First-principles data

compound & space group & method & result & experiment \\
\hline
TlHoS$_{2}$ & R$\bar{3}$m, no. 166 & r²SCAN+rVV10 & effective hole mass parallel to the ab plane 0.62 m_e; hole mass parallel to the c-axis 0.19 m_e & - \\
ordered Rb$_{0.5}$K$_{1.5}$ZnH$_{4}$ & P$\bar{3}$m1, no. 164 & r2SCAN & effective hole mass parallel to the ab plane 4.5 m_e; hole mass parallel to the c-axis 2.4 m_e & - \\
Ga$_{2}$Se$_{5}$ & C2/m, no. 12 & r²SCAN+rVV10 & hole eff. mass (b direction) 0.50 m_e; hole effective mass at 3° from the normal to the ab plane 0.61 m_e; effective hole mass along a direction 3° from the a axis 2.9 m_e & - \\
CsTl$_{2}$U$_{3}$S$_{8}$ & Cm, no. 8 & r²SCAN+rVV10 & hole eff. mass (a direction) 3.8 m_e; hole eff. mass (b direction) 9.8 m_e & - \\
KTl$_{2}$CdCl$_{5}$ & Immm, no. 71 & r²SCAN+rVV10 & hole mass parallel to the c-axis 0.39 m_e; hole eff. mass (b direction) 1.1 m_e; hole eff. mass (a direction) 6.2 m_e & - \\
Ge(N$_{2}$H$_{6}$)F$_{6}$·H$_{2}$O & Pnma, no. 62 & r²SCAN+rVV10 & hole eff. mass (b direction) 2.7 m_e; hole mass parallel to the c-axis 6.4 m_e & - \\
IrPSe & P2$_{1}$/c, no. 14 & r2SCAN & m*$_{h}$ (10° off [10$\bar{1}$]) 0.24 m_e; m*$_{h}$ (10° off [101]) 0.45 m_e; hole eff. mass (b direction) 0.94 m_e & - \\
TlEu(SO4)2 & P2/c & r2SCAN & m$_{h}$ at 15° to [001] 11 m_e; hole mass transverse to that direction 23 m_e & - \\
C$_{12}$H$_{16}$Br$_{4}$CuN$_{2}$ & P$\bar{1}$, no. 2 & r²SCAN+rVV10 & m*$_{h}$ (6° off [1$\bar{1}$0]) 20 m_e; m*$_{h}$ (4° off [110]) 50 m_e & - \\
Cm$_{2}$BrCl$_{5}$ & Pm, no. 6 & r²SCAN+rVV10 & hole eff. mass (b direction) 3.4 m_e; [101] hole mass 3.5 m_e; m*$_{h}$ (2° off [10$\bar{1}$]) 12 m_e & - \\
C12H15BN2 & P21/m & r²SCAN+rVV10 & hole eff. mass (b direction) 1.4 m_e; hole eff. mass (a direction) 4.3 m_e; hole effective mass perpendicular to the ab plane 12 m_e & - \\
δ-GaSe & P63mc & r²SCAN+rVV10 & effective hole mass parallel to the ab plane 1.6 m_e; hole mass parallel to the c-axis 0.15 m_e & GaSe (P63mc): hole mass = 1.17 m_e (film, 3 layers, in the basal plane, room-temperature ARPES), hole mass = 1.33 m_e (film, 2 layers, in the basal plane, room-temperature ARPES) \\
K$_{3}$Ta$_{3}$O$_{6}$(BO$_{3}$)$_{2}$ & P$\bar{6}$2m, no. 189 & r2SCAN & effective hole mass parallel to the ab plane 12 m_e; hole mass parallel to the c-axis 2.5 m_e & - \\
lithium aluminum molybdate & P$\bar{1}$, no. 2 & r2SCAN & hole effective mass at 15° from the normal to the ab plane 8.3 m_e; m*$_{h}$ (24° off [11$\bar{1}$]) 12 m_e; m$_{h}$* (15° from b) 22 m_e & - \\
C$_{10}$H$_{9}$Cl$_{4}$N$_{3}$Pt & P2$_{1}$/m, no. 11 & r²SCAN+rVV10 & hole eff. mass (b direction) 0.67 m_e; m*$_{h}$ (5° off [101]) 2.8 m_e; m*$_{h}$ (4° off [10$\bar{1}$]) 25 m_e & - \\
BaLa$_{2}$O$_{4}$ & Cmcm, no. 63 & r2SCAN & hole mass parallel to the c-axis 0.75 m_e; hole eff. mass (b direction) 11 m_e; hole eff. mass (a direction) 12 m_e & - \\
LaRhH4 & Immm & r2SCAN & hole eff. mass (a direction) 0.21 m_e; hole eff. mass (b direction) 2.7 m_e; hole mass parallel to the c-axis 3.7 m_e & - \\
chalcopyrite-type ZGP & - & r2SCAN & effective hole mass parallel to the ab plane 0.41 m_e; hole mass parallel to the c-axis 0.37 m_e & hole mass = 0.5 m_e (chalcopyrite) \\
MnZrO$_{3}$ & R3c, no. 161 & r²SCAN+U & effective hole mass parallel to the ab plane 12 m_e; hole mass parallel to the c-axis 3.7 m_e & - \\
KGaH2 & Pnma & r2SCAN & hole eff. mass (b direction) 0.10 m_e; hole mass parallel to the c-axis 13 m_e; hole eff. mass (a direction) 16 m_e & - \\
ordered Cs$_{1.5}$Na$_{0.5}$ZnH$_{4}$ & P$\bar{3}$m1, no. 164 & r2SCAN & effective hole mass parallel to the ab plane 6.4 m_e; hole mass parallel to the c-axis 0.60 m_e & - \\
(NH4)2SiF6 & P63mc & r²SCAN+rVV10 & effective hole mass parallel to the ab plane 28 m_e; hole mass parallel to the c-axis 22 m_e & - \\
Ba5Co5O13Cl & C2/m & r²SCAN+U & hole eff. mass (b direction) 9.5 m_e; hole eff. mass (a direction) 18 m_e & - \\
C$_{5}$H$_{6}$LiN$_{3}$O$_{3}$ & P2$_{1}$/c, no. 14 & r²SCAN+rVV10 & hole eff. mass (b direction) 8.6 m_e & - \\